First-principles data

compound	symmetry	system	method	remark	result	expt.
Br1 Ca1 I2 K1	No. 1	+1% equibiaxial strain in (001)	DFT-PBEsol	-	low-frequency dielectric constant 6.3	-
Cd1 Hg2 S1 Se1 Te1	No. 4	-	PET-OMAD-S (machine-learned potential)	-	ΔEf -0.28 eV atom⁻¹	-
Hf1 La4	No. 166	at 2 GPa	hybrid DFT (HSE06)	-	density of electronic states g(E) within roughly 0.2 eV on either side of the Fermi level 1.129 states/eV per atom	-
O3 W1	No. 60	-0.5% uniaxial deformation along [100]	hybrid DFT (HSE06)	without LO-TO splitting	highest-frequency Γ mode without LO–TO splitting 1111 cm-1	-
Ge1 O4 Sr2	No. 40	-3% equibiaxial strain in (010), other strain components zero	r2SCAN0	-	calculated Eg^dir 6.178 eV	-
Al7 Ga1 Sr2	No. 115	-	hybrid DFT (HSE06)	-	calculated energy gap 0.00 eV	-
Pd1 Ti2 W1	No. 71	-	hybrid DFT (HSE06)	-	density of electronic states g(E) within roughly 0.4 eV on either side of the Fermi level 0.353 states/eV per atom	-
Al3 In3 P1 Sb5	No. 156	-	hybrid DFT (HSE06)	doubtful: the gap is so narrow that the bands may be inverted	harmonic mean of the directional hole effective masses 0.141 mₑ	-
AgSb3O6	P2/m	-	DFT (r2SCAN)	-	ΔEf -1.02 eV atom⁻¹	-
Al3 As4 B3 Sb2	No. 156	+0.75% equibiaxial strain in (0001)	DFT (r2SCAN)	-	(0001) out-of-plane strain -0.269 %	-
Se1 Zr2	No. 194	-	LAK	-	atomic volume 22.8 A^3/atom	Se1 Zr2 (Pnnm): volume = 19.98 Å³/atom (diffraction)
Sn1 Sr4 Te5	No. 139	+0.75% uniaxial deformation along [001]	DFT (r2SCAN)	without LO-TO splitting	highest-frequency Γ mode without LO–TO splitting 137 cm-1	-
As1 Ga1 In2 Sb2	No. 44	-	PET-MAD-S 1.6 (machine-learned potential)	without LO-TO splitting	highest-frequency Γ mode without LO–TO splitting 224 cm-1	-
CsAuCdTe2	Cmme	-	optB88-vdW	-	ΔEf -0.65 eV atom⁻¹	-
MgMoN2	P63/mmc	-2% uniaxial strain along [0001]	DFT (r2SCAN)	-	energy difference ΔE with respect to the unstrained lattice 6.782 meV/atom; uniaxial tensile stress (negative in compression) -11.03 GPa	-
Al1 As1 B2 P2	No. 44	at 2.5 GPa	DFT-PBEsol	doubtful: the gap is so narrow that the bands may be crossed or inverted	calculated energy gap 0.04 eV	-
Al2 C2 Ta1 Ti3	No. 156	-	r2SCAN+D3(BJ)-ATM+SOC	-	density of electronic states g(E) within roughly 0.2 eV on either side of the Fermi level 0.331 states/eV per atom	-
Cu1 Pt6 Sb1	No. 225	-	optB88-vdW	doubtful: the average over energy may be far from the value at the Fermi level itself, and can even change the other way	density of electronic states g(E) within roughly 0.2 eV on either side of the Fermi level 0.741 states/eV per atom	-
Ba3 S9 Sr1 Ta2	No. 164	-	DFT-PBEsol	-	harmonic mean of the directional hole effective masses 0.703 mₑ; VRH shear modulus G 22.28 GPa; Hill Young's modulus EH 57.99 GPa; elastic stiffness constant C11 91.95 GPa; elastic stiffness constant C12 34.89 GPa	-
Cu1 P2 Te2 Tl3	No. 115	-	PET-OMat-S+D3(BJ) (machine-learned potential)	-	atomic volume 29.2 A^3/atom	-
Al2 Ga3 N4 P1	No. 8	-2% equibiaxial strain in (010)	HISS	-	calculated energy gap 2.26 eV	-
Mo	No. 229	+1.6% equibiaxial strain in (111), other strain components zero	DFT (r2SCAN)	-	in-plane ρλ product 6.514 10⁻¹⁶ Ω m²; out-of-plane (c-axis) ρλ product 6.532 10⁻¹⁶ Ω m²; energy difference ΔE with respect to the unstrained lattice 15.00 meV/atom; mean in-plane normal stress in the tension-positive convention 9.038 GPa	-
Co2 Sb2 Zr1	No. 139	-	DFT (r2SCAN)	-	density of electronic states g(E) within roughly 0.2 eV on either side of the Fermi level 0.426 states/eV per atom; spin polarization near the Fermi level -23.32 %; largest on-site spin moment 0.789 μB	-
Hf1 Mg2 O4	No. 227	at 16 GPa	DFT (r2SCAN)	without LO-TO splitting	highest-frequency Γ mode without LO–TO splitting 865 cm-1	-